First-principles data

Task: estimate the GGA-PBEsol result for tetragonal MnAg2GeS4 in I-4, no. 82 (parallel (FM) spin order).
Answer: largest spin moment on one atom 4.090 μB

Q: What does HSE03 give for Mg6RuS6O2 in I4/mmm (remark: doubtful: differences from other cells or methods may come from unequal k-meshes, smearings or other settings)?
A: The largest spin moment on one atom is 1.329 μB.

Task: estimate the rev-vdW-DF2+U result for trigonal VMnCsF6 in P312, no. 149.
Answer: largest spin moment on one atom 4.684 μB

Task: estimate the HSEsol result for trigonal Hg2Mn4S5Se in P3m1, no. 156.
Answer: largest spin moment on one atom 4.539 μB

Q: What does r²SCAN give for FeGaO4 in I41md (-1.6% biaxial strain in the (001) plane)?
A: The largest spin moment on one atom is 2.285 μB and the mean in-plane stress, positive in tension is -6.343 GPa.

Task: estimate the HSE result for tetragonal CrLaCl2F4 in I4/mmm, no. 139 ((101)-layered antiferromagnetic order).
Answer: largest spin moment on one atom 2.877 μB

Task: estimate the GGA-PBEsol result for rutile nickel fluoride.
Answer: largest spin moment on one atom 1.614 μB
Experiment gives NiF2 (P42/mnm) an ordered moment of 2 μB (rutile, for Ni).

Task: estimate the r2SCAN+rVV10 result for calcite-type FeBO3 in R-3c.
Answer: largest spin moment on one atom 4.109 μB
In the lab, FeBO3 (R-3c) shows an ordered moment of 4.7 μB (for Fe, 77 K).

Task: estimate the HSE result for rhombohedral TbNaSe2 in R-3m, no. 166.
Answer: largest spin moment on one atom 5.893 μB

Q: What does r²SCAN give for tetragonal FeCs2BrF6 in I4/mmm, no. 139 (+2.4% strain along [110], no Poisson relaxation)?
A: The largest spin moment on one atom is 4.219 μB, the energy relative to the unstrained cell is 1.011 meV/atom and the uniaxial stress, positive in tension is 1.076 GPa.

Task: estimate the rVV10+U result for orthorhombic CrSr2O3H in Immm, no. 71 (remark: not the ground state).
Answer: largest spin moment on one atom 2.798 μB

Task: estimate the HSE result for MnCr2SiSe6 in R3.
Answer: largest spin moment on one atom 4.513 μB

Task: estimate the LDA result for alpha-manganese(III) oxide in Ia-3, no. 206.
Answer: largest spin moment on one atom 3.003 μB
When Mn2O3 (Pbca) is measured, the ordered moment is 3.1 μB (for Mn, 2 K, neutron powder diffraction).

Q: What does r²SCAN give for tetragonal Hg4CoY5 in P4/mmm, no. 123 (under 2 GPa pressure) (remark: doubtful)?
A: The largest spin moment on one atom is 1.600 μB.

Q: What does GGA-PBEsol give for weberite-type NbGd3O7 in C222_1, no. 20 (under 15 GPa pressure)?
A: The largest spin moment on one atom is 6.769 μB.

Task: estimate the HSE result for cubic Sm3LaN4 in Pm-3m, no. 221 (uniaxial strain ∥ [110]: -3.6%).
Answer: largest spin moment on one atom 4.964 μB

Q: What does HSE give for monoclinic AgCr3Se8 in C2/m, no. 12?
A: The largest spin moment on one atom is 3.144 μB.

Task: estimate the GGA-PBEsol result for rhombohedral AlNiLa2O6 in R-3, no. 148 ((10-10)-layered antiferromagnetic order).
Answer: largest spin moment on one atom 0.727 μB and energy relative to the ferromagnetic start -27.88 meV per Ni atom

Task: estimate the r²SCAN result for MnGe4S5 in I4 (spins ferromagnetic).
Answer: largest spin moment on one atom 4.258 μB

Q: What does HSE give for half-Heusler CoVSb (tetrahedral spin order)?
A: The largest spin moment on one atom is 1.833 μB.

Q: What does WC give for tetragonal K2MoOCl5 (potassium oxopentachloromolybdate(V)) in I4mm, no. 107 (-3% strain along [100], no Poisson relaxation)?
A: The largest spin moment on one atom is 0.816 μB.

Q: What does HSE give for VS in Fm-3m (remark: not the ground state)?
A: The largest spin moment on one atom is 2.665 μB.

Q: What does HSE give for cubic GdLa6Se8 in Fm-3m, no. 225?
A: The largest spin moment on one atom is 7.108 μB, the Poisson's ratio (Hill average) is 0.265, the longitudinal speed of sound in a polycrystal is 4.264 km/s, the transverse speed of sound in a polycrystal is 2.411 km/s and the elastic Debye temperature is 258.2 K.

Task: estimate the SCAN+rVV10 result for CrNiF6 in R-3.
Answer: largest spin moment on one atom 1.976 μB